cubic OsS2 [Pa-3, cubic], using the FeS2 cell parameters; PBE (remark: doubtful: so small a gap may close between the k-points); calculated bandgap energy: 0.06 eV; vs experimental value: unstrained OsS2 (pyrite, Pa-3): optical gap 2.0 eV (polycrystal)
hcp Re [P63/mmc], at 2 GPa; PET-OMAD-S (machine-learned potential); elastic stiffness constant C44: 135.0 GPa; Voigt-Reuss-Hill Poisson ratio ν_VRH: 0.324; polycrystalline longitudinal sound velocity: 4.907 km s⁻¹; polycrystalline transverse sound velocity: 2.506 km s⁻¹; Debye temperature (elastic): 343.0 K; vs experimental value: Re (P63/mmc) at ambient pressure: C44 162.5 GPa (single crystal, 300 K), Poisson's ratio 0.3, longitudinal speed of sound 5.3 km/s (polycrystal), Debye temperature 415 K (calorimetric, low-temperature specific heat); Re (hcp, P63/mmc) at ambient pressure: transverse speed of sound 2930 m/s
trigonal CaAlSiH [P3m1, trigonal], -3% equibiaxial strain in (0001), other strain components zero; PBEsol (remark: doubtful: the gap is so narrow that the bands may be inverted); hole effective mass (harmonic mean over directions): 0.256 m_e
Cu [Fm-3m], at 1.5 GPa; PBE; atomic volume: 11.8 A^3/atom; vs experimental value: Cu (Fm-3m) at ambient pressure: volume 11.81 Å³/atom (diffraction)
calcite (CaCO3); PBE; atomic volume: 12.7 A^3/atom; vs experimental value: volume 12.26 Å³/atom (diffraction)
Be [P63/mmc], at 1.5 GPa; PET-OMAD-S (machine-learned potential) (remark: without LO-TO splitting); highest optical phonon frequency at Γ: 716 cm⁻¹
Janus SnSSe [P3m1], +1% biaxial strain in the (0001) plane; PBE+D3(BJ); atomic volume: 24.2 A^3/atom
tetragonal TiIrAl2 [I-4m2, tetragonal]; SevenNet-0 (machine-learned potential); Voigt–Reuss–Hill shear modulus: 14.72 GPa; E_VRH: 42.93 GPa; elastic stiffness constant C11: 193.1 GPa; elastic stiffness constant C12: 186.6 GPa; elastic stiffness constant C13: 150.4 GPa; elastic stiffness constant C33: 189.9 GPa
PdCuSn2 [P-3m1]; PBEsol; lowest zone-centre optic mode frequency (negative when imaginary): 120.0 cm⁻¹; phonon resistivity ρph perpendicular to c at T = 300 K: 7.425 μΩ·cm; phonon-induced electrical resistivity in the c direction at 300 K: 12.11 μΩ·cm; electron-phonon coupling parameter: 0.365; average distance an electron travels between collisions at 300 K: 12.48 nm
α-Ga2O3; PET-OMAD-S (machine-learned potential); Voigt–Reuss–Hill shear modulus: 92.55 GPa; E_VRH: 242.3 GPa; elastic stiffness constant C11: 373.5 GPa; elastic stiffness constant C12: 165.6 GPa; elastic stiffness constant C13: 127.8 GPa; elastic stiffness constant C33: 323.7 GPa; vs experimental value: Ga2O3 (R-3c): Young's modulus 283.4 GPa (film, (0001) face, nanoindentation); Ga2O3 (β, C2/m): shear modulus 88 GPa (298 K, Voigt average of measured single-crystal stiffnesses)
rocksalt CsF [Fm-3m, cubic]; PBE; Voigt–Reuss–Hill shear modulus: 11.66 GPa; E_VRH: 30.21 GPa; elastic stiffness constant C11: 45.92 GPa; elastic stiffness constant C12: 13.94 GPa; elastic stiffness constant C44: 9.42 GPa; vs experimental value: shear modulus 9.61 GPa (NaCl structure, polycrystal, 298 K, Voigt-Reuss-Hill average of single-crystal constants, from single-crystal elastic constants), Young's modulus 25.41 GPa (NaCl structure, polycrystal, 298 K, Voigt-Reuss-Hill average of single-crystal constants, from single-crystal elastic constants), C11 44.06 GPa (NaCl structure, single crystal, 298 K, adiabatic, ultrasonic), C12 13.8 GPa (NaCl structure), C44 7.03 GPa (NaCl structure, single crystal, 298 K, adiabatic, ultrasonic)
LaI3 [Fm-3m]; PBEsol (remark: without LO-TO splitting); highest optical phonon frequency at Γ: 123 cm⁻¹